Rb4RuO4 (C2/m)
functional: HSE06
maximum site-projected spin moment: 1.362 μ_B

spinel cobalt chromite
functional: r2SCAN
remark: not the ground state
maximum site-projected spin moment: 2.930 μ_B

BaLa2MnS5 (I4/mcm), FM ordering
functional: PBEsol
maximum site-projected spin moment: 3.894 μ_B
lab value: BaLa2MnS5 (I4/mcm): ordered moment 4.21 μB (for Mn, 7 K, powder neutron diffraction)

MgMnF6 (Fm-3m), parallel magnetic moments
functional: LDA
maximum site-projected spin moment: 2.568 μ_B